Q: What does rVV10 give for trigonal Bi4SnSe7 (P-3m1) (keeping the SnBi4S7 lattice) (remark: without LO-TO splitting)?
A: The maximum zone-center phonon frequency (no LO-TO splitting) is 189 1/cm.

Task: estimate the r2SCAN result for rhombohedral BiAlMg2O6 (R3).
Answer: conduction-band effective mass 0.45 m0

Q: What does r2SCAN give for hexagonal CuPdSr2P2 (P-6m2)?
A: The mean atomic volume is 21.4 Å³/atom.

Task: estimate the LDA result for Sc5AlN6 (P-3m1) (remark: doubtful: the gap is so narrow that the bands may be crossed or inverted).
Answer: calculated direct band gap 1.098 eV

Task: estimate the PBEsol result for monoclinic tungsten diarsenide (C2/m) (uniaxially strained by +2% along [010]).
Answer: minimum optical phonon frequency ω_min at the Γ point (imaginary modes negative) 119.2 1/cm

Task: estimate the r2SCAN+rVV10 result for H2Pb2Se2BrCl (Cm) (remark: doubtful: the cell and its end members may not have kept one structure).
Answer: mixing enthalpy with respect to C2/m HPbSeBr and C2/m HPbSeCl -0.031 meV atom⁻¹

Q: What does HSE06 give for τ-manganese aluminum (biaxially strained by -1.6% in the (110) plane) (remark: doubtful)?
A: The mean atomic volume is 14.9 Å³/atom.

Q: What does PBEsol+DMFT give for orthorhombic CoW2Mo (Ama2)?
A: The largest lasting magnetic moment of any d shell in the paramagnetic regime is 0.477 μ_B, the largest instantaneous d-shell magnetic moment is 1.745 μ_B and the m*/m_band is 1.357.

Task: estimate the r2SCAN result for eta-AuSn4 (Ccce) (+1.6% uniaxial strain along [001], other dimensions held) (remark: without LO-TO splitting).
Answer: maximum zone-center phonon frequency (no LO-TO splitting) 130 1/cm

Task: estimate the LDA result for monoclinic Zn2BeSeTeS (Cm) (remark: doubtful: it includes the strain energy of another functional's geometry).
Answer: mixing enthalpy with respect to P3m1 BeZn2SeTe2 and P3m1 BeZn2SeS2 19.67 meV atom⁻¹

Task: estimate the PBEsol result for rhombohedral magnesium germanium nitride (R-3m) (remark: without LO-TO splitting).
Answer: maximum zone-center phonon frequency (no LO-TO splitting) 670 1/cm

Task: estimate the PBEsol result for TaNb2Os3Rh6 (C2/m).
Answer: formation energy -0.39 eV atom⁻¹

Task: estimate the r2SCAN result for rhombohedral silver indium diselenide (R-3m) (uniaxially strained by -1.5% along [1-100]).
Answer: density of electronic states g(E) within roughly 0.2 eV on either side of the Fermi level 0.220 states/eV per atom, mean Fermi velocity ⟨vF⟩ 3.470 10⁵ m/s, E(ε) − E(0) 1.273 meV atom⁻¹ and stress along the uniaxial loading direction (positive for tension) -1.206 GPa

Q: What does PBEsol give for triclinic ZnC4H4Se3S (P1)?
A: The G_Hill is 8.45 GPa, the VRH Young's modulus is 21.64 GPa, the maximum zone-centre phonon frequency ω_max of the modelled cell is 2942 1/cm, the mixing enthalpy with respect to C2 ZnC4H4S4 and C2 ZnC4H4Se4 is 1.813 meV atom⁻¹, the Poisson's ratio νH in the Hill approximation is 0.280 and the polycrystalline longitudinal sound velocity is 3.155 km/s.

Q: What does PBEsol give for rhombohedral strontium hexafluoroplumbate(IV) (R-3) (sheared by +4.5% between the [1-100] and [11-20] axes) (remark: doubtful: the cells may differ in a second way, such as a distortion that only some of them made, so their differences needn't come from the stated change)?
A: The low-frequency dielectric constant is 5.3.

Q: What does MACE-MPA-0 (machine-learned potential) give for tetragonal InCuSiSe4 (I-4)?
A: The bulk modulus is 32 GPa.

Q: What does PET-OMAD-S (machine-learned potential) give for cubic Ni3Nb (Pm-3n)?
A: The mean atomic volume is 12.2 Å³/atom.
Measurements on Ni3Nb (Pmmn) find a volume of 12.32 Å³/atom (diffraction).

Q: What does r2SCAN give for KHClI (Pm)?
A: The average ε∞ is 2.401 and the static refractive index n(0) averaged over directions is 1.550.

Task: estimate the PBEsol result for CsMg2Zn2As3 (Pmmm) (remark: doubtful).
Answer: average ε∞ 10.11, directionally averaged lattice thermal conductivity κL at room temperature 1.506 W/mK, direction-averaged lattice contribution to the thermal conductivity at room temperature with every element isotopically pure 1.528 W/mK and static refractive index n(0) averaged over directions 3.180

Q: What does HSE06 give for trigonal SnSeTe (P3m1)?
A: The calculated band gap is 0.00 eV.

Q: What does PBEsol give for rhombohedral In4Rh3 (R-3m)?
A: The bulk modulus is 141 GPa.

Q: What does PBEsol give for V4Ta (R-3m)?
A: The elastic stiffness constant C33 is 250.5 GPa, the elastic stiffness constant C44 is 58.43 GPa, the ħω_p (directional average) is 6.095 eV, the in-plane Drude plasma frequency is 6.096 eV, the bulk resistivity × MFP, directional mean is 5.142 10⁻¹⁶ Ω m² and the ab-plane ρ × λ is 5.101 10⁻¹⁶ Ω m².

Task: estimate the PBEsol result for tetragonal Ta2ZrNbSi2 (I4mm).
Answer: formation energy -0.63 eV atom⁻¹

Task: estimate the Stillinger-Weber (force field) result for Hg4Se2STe (Amm2).
Answer: bulk modulus 52 GPa

Q: What does TASK give for orthorhombic PtBaSbGe2 (Fmm2)?
A: The density of electronic states g(E) within roughly 0.4 eV on either side of the Fermi level is 0.237 states/eV per atom.

Task: estimate the r2SCAN result for monoclinic CdCa4SrSe6 (C2/m).
Answer: mean atomic volume 26.4 Å³/atom

Q: What does TM give for tetragonal ZnPb4TeSe4 (I4/m) (remark: doubtful: it includes the strain energy of another functional's geometry)?
A: The formation energy is -0.44 eV atom⁻¹.

Q: What does LDA give for triclinic Sn3Se3S2Te (P1)?
A: The hole eff. mass (directional harmonic avg.) is 0.669 m0.

Q: What does PBEsol give for Sc2Ru3Sn (P-3m1)?
A: The mean atomic volume is 15.9 Å³/atom.

Q: What does PBEsol give for BaIn2PbO6 (R-3)?
A: The G_Hill is 38.26 GPa, the VRH Young's modulus is 99.61 GPa, the elastic stiffness constant C11 is 185.8 GPa, the elastic stiffness constant C12 is 72.97 GPa and the elastic stiffness constant C13 is 37.56 GPa.

Q: What does r2SCAN give for monoclinic GaAlCu4S6 (Cm) (under biaxial strain of +2.4% in the (001) plane, other dimensions fixed)?
A: The calculated band gap is 0.00 eV.

Q: What does rSCAN give for cubic InAu4Sr (F-43m)?
A: The mean atomic volume is 21.4 Å³/atom.